Calculated properties

crystal  symmetry  experiment  functional  result
Sm$_4$RhSn$_4$  C2/m  -  PBEsol  shear modulus μ 37 GPa; Young's modulus 97 GPa
Ca12RhCu11As12  P-62m  -  HSE06  average volume per atom 20.2 Å³ per atom
X2-lutetium orthosilicate  -  volume 12.86 Å³/atom (293 K, diffraction)  r2SCAN+rVV10  average volume per atom 12.6 Å³ per atom
BeAl$_2$SiN$_4$  Pc  -  HSE06  calculated lowest direct bandgap 6.55 eV; D$_{calc}$ 3.28 g/cm³; decomposition energy (negative if stable) 19 meV per atom